DFT results

Task: estimate the PBE result for a neutral nitrogen monovacancy (V_N) in rhombohedral H1 Mn2 N1 in R-3m (supercell of 28 atoms).
Answer: average nearest-neighbor outward relaxation at the defect site 0.014 Å and maximum change in position of a host atom 0.045 Å

Q: What does r2SCAN give for hexagonal Ga1 P1 Ta1 in P-62m (remark: doubtful: it includes the strain energy of another functional's geometry)?
A: The E_form is -0.18 eV/atom.

Task: estimate the PW91 result for a neutral H interstitial in Y3Au2 in P4/mbm (30-atom cell, Au-rich) (remark: doubtful: it includes the strain energy of another functional's geometry).
Answer: formation energy -0.94 eV

Q: What does WC give for CsTlTiF6 in P3m1 (remark: doubtful)?
A: The harmonic average of the effective mass of holes over crystal directions is 2.584 m_e.

Task: estimate the PBE result for orthorhombic In2 P1 Sb1 in Pmn2₁.
Answer: largest normal-mode wavenumber at the simulation cell's Brillouin-zone center 291.7 cm⁻¹

Q: What does r2SCAN give for the (110) half-Heusler YNiBi surface (9.0-Å-thick slab)?
A: The ionization potential is 3.53 eV.

Q: What does r2SCAN+D4 give for the (11-20) rhombohedral In5 P3 Sb2 surface in R3m (8.7-Å-thick slab)?
A: The surface energy is 0.56 J m⁻².

Task: estimate the PBE result for monoclinic Al5 As3 Ga1 P1 Sb2 in Pm.
Answer: mean As–neighbor distance (4 nearest neighbors) 2.505 Å and mean Sb–neighbor distance (4 nearest neighbors) 2.631 Å

Q: What does optB88-vdW give for monoclinic Al1 As2 Ga3 P1 Sb1 in Pm?
A: The cell volume per atom is 24.5 Å³ per atom.

Q: What does PBEsol give for monoclinic Be2 Mg1 O5 Zn2 in Cm?
A: The E_form is -2.18 eV/atom.

Experimentally, CaTe (Fm-3m) has an electron affinity of 3.53 eV (temperature dependence of conductivity and thermionic emission).
Task: estimate the PBEsol+D3(BJ) result for the (001) surface of rock-salt CaTe in Fm-3m (12.6 Å film).
Answer: electron affinity χ 3.11 eV

Q: What does PBE give for HfZrTi2O8 in C222?
A: The theoretical density is 5.238 g cm⁻³, the nearest-neighbor distance averaged over all atoms is 1.998 Å, the unit cell dimension a is 5.537 Å, the unit cell dimension b is 10.20 Å, the c is 5.537 Å and the mean Zr–neighbor distance (6 nearest neighbors) is 2.089 Å.

Task: estimate the LDA result for rhombohedral Hf3 N8 Zr3 in R-3m (remark: doubtful: it includes the strain energy of another functional's geometry).
Answer: alloy formation enthalpy from the Fd-3m parent compounds Hf₃N₄ and Zr₃N₄ -8.756 meV/atom

Task: estimate the r2SCAN result for a neutral Mg vacancy (5-fold site) in Mg5Hg3 in P63/mcm (32-atom cell).
Answer: density of states N(E) averaged over approximately EF ± 0.4 eV 0.317 states/eV per atom

Task: estimate the PBEsol result for the (100) tetragonal Cu1 Ta1 Zr1 surface in I4mm (7.2-Å-thick slab).
Answer: WF 3.91 eV

Task: estimate the PBEsol result for the (100) tetragonal Al1 In2 Sb3 surface in I-4m2 (4.5-Å-thick slab).
Answer: electron affinity χ 3.83 eV

Task: estimate the LDA result for a substitutional antimony impurity at the bismuth site (Sb_Bi) (site 1 of 3) in monoclinic Bi3 N8 V3 in Pm (1 out of 6).
Answer: substitution energy E_sub -0.33 eV

Q: What does r2SCAN give for monoclinic O4 Ti1 Zr1 in P2₁ (remark: doubtful)?
A: The electron effective mass m* is 4.24 m_e.

Q: What does PET-OMAD-S+D3(BJ) (machine-learned potential) give for a sheet of trigonal Hf1 O2 in P-3m1 (2 ML)?
A: The energy of cleavage is 0.60 J m⁻².

Q: What does HSE06@PBE give for the (100) tetragonal Mg1 S2 Se1 Zn2 surface in I-4m2 (6.0-Å-thick slab)?
A: The electron affinity χ is 3.33 eV.

Q: What does PBEsol give for tetragonal Ba1 Ca1 Nb2 O6 in P4/mmm?
A: The cell volume per atom is 13.1 Å³ per atom.

Task: estimate the WC result for the (010) surface of In3PAsSb in Imm2 (10.9 Å film).
Answer: ionization potential 4.58 eV

Task: estimate the r2SCAN result for the (100) surface of Ni3IrGe2Si2 in I4mm (4.6 Å film).
Answer: WF 4.92 eV

Task: estimate the PBE+D3(BJ) result for the (100) orthorhombic As1 In2 N1 surface in Pmn2₁ (5.8-Å-thick slab).
Answer: electron affinity χ 4.48 eV

Q: What does r2SCAN+D3(BJ) give for a germanium substitutional (Ge_Ag) in 2H-Ag (1 out of 36)?
A: The density of states N(E) averaged over approximately EF ± 0.4 eV is 0.266 states/eV per atom.

When SiO2 (P3221) is measured, the formation enthalpy is -910.6 kJ/mol (298.15 K, CODATA key value).
Task: estimate the r2SCAN result for alpha-quartz SiO₂ in P3₂21.
Answer: E_form -3.06 eV/atom

Task: estimate the SCAN result for tetragonal Cs2 F1 I1 in P4/mbm.
Answer: calculated bandgap 3.59 eV

Task: estimate the LDA result for neutral interstitial titanium (Tiᵢ) in hexagonal Se4 Ta1 Ti1 in P-6m2 (24-atom supercell, referenced to the pure elements) (remark: doubtful: it includes the strain energy of another functional's geometry).
Answer: formation energy -2.92 eV

Q: What does PET-OMat-S (machine-learned potential) give for orthorhombic Nb2 O8 V1 W1 in Cmm2 (remark: not the ground state; doubtful: it relaxed to a cell whose proportions differ from the given one's by over 8%)?
A: The wavenumber of the lowest-lying optical phonon at the Brillouin zone centre (negative if imaginary) is -89.55 cm⁻¹.

In the lab, Al1 N1 (wurtzite, P63mc) shows a static permittivity of 9.14.
Q: What does PBEsol give for cubic Al1 N1 in Fm-3m?
A: The static dielectric constant κ is 18.1.

Q: What does HSEsol give for the (100) surface of Ga2AlAs3 in I-4m2 (4.1 Å film)?
A: The ionization potential is 5.88 eV.

Task: estimate the PBE result for the (110) cubic Ga1 In1 Pt1 surface in F-43m (4.4-Å-thick slab).
Answer: surface energy 0.74 J m⁻²